Within HSE06+D3, C₆H₄O₄ (P2₁/c) is found to have a mean distance between the oxygen site and the 2 closest atoms of 1.381 angstrom.

Within vdW-DF-C09, ordered GaSCl₀.₅I₀.₅ (Pmm2) is found to have a m_e* of 0.80 m_0.

Within r2SCAN+D3(BJ)-ATM, C₅H₆N₂O₄ (P1̄) (under 3 GPa) is found to have a calculated E_gap of 3.5 eV.

Within revTPSS, Rh (Fm-3m) (-1.2% uniaxial strain along [111]) is found to have a cell volume per atom of 13 Å^3/atom. In experiments on unstrained Rh (Fm-3m), the volume is 13.75 Å³/atom (diffraction).

Within PET-OMAD-S (machine-learned potential), AgNi₂Sc₃ (P4/mmm) (ε_biax = -1.2% in the (100) plane) is found to have a cell volume per atom of 16 Å^3/atom.

AmI3 (P63/m) was studied in LDA+U, where its largest atomic spin magnetic moment equals 6.350 Bohr magnetons.

Within PBEsol, AgAs₂Ca (P4/nmm) (remark: without LO-TO splitting) is found to have an ω_max(Γ) of 201 cm-1.

Within r2SCAN+rVV10, InZnI3 (C2/m) is found to have a ΔH_f of -0.8 eV/atom.

Within PBEsol, SrRu2O6 (P-31m) (+0.75% biaxial strain in the (11-20) plane) is found to have a cell volume per atom of 14 Å^3/atom.

Pb₄SSe₄Sr (Immm) was studied in HSE06, where its cell volume per atom equals 29 Å^3/atom.

As₄ReRh₃ (Pm) (ε_biax = +1% in the (001) plane) was studied in HSEsol, where its density of electronic states g(E) within roughly 0.2 eV on either side of the Fermi level equals 0.359 states/eV per atom, its E(ε) − E(0) equals 2.713 meV atom⁻¹ and its average in-plane stress (tensile positive) equals 2.945 GPa.

Within PBEsol, Al₂Lu (P6/mmm) is found to have a cell volume per atom of 19 Å^3/atom.

Within LDA, InAl2Sb3 (Imm2) is found to have a Hill-averaged shear modulus G_H of 28.79 GPa, a Young's modulus E in the Hill approximation of 73.14 GPa, a ν (Hill average) of 0.270, an empirical-model Hv of 4.348 GPa and a polycrystalline longitudinal sound velocity of 4.308 km/s.

RuCo3Ag (R3m) was studied in MACE-MPA-0 (machine-learned potential), where its bulk modulus equals 179 GPa.

Within PET-MAD-S 1.6+D3(BJ) (machine-learned potential), C₉H₈ClNO₃ (P1̄) (under 3 GPa) is found to have a cell volume per atom of 9 Å^3/atom. Measurements on C9H8ClNO3 (P-1) at ambient pressure find a volume of 10.76 Å³/atom (120 K, diffraction).

Within PBEsol+D3, orthorhombic S₂Si (ε_biax = -1.5% in the (010) plane) (remark: doubtful: it relaxed to a cell whose proportions differ from the given one's by over 8%) is found to have a calculated E_gap of 2.4 eV.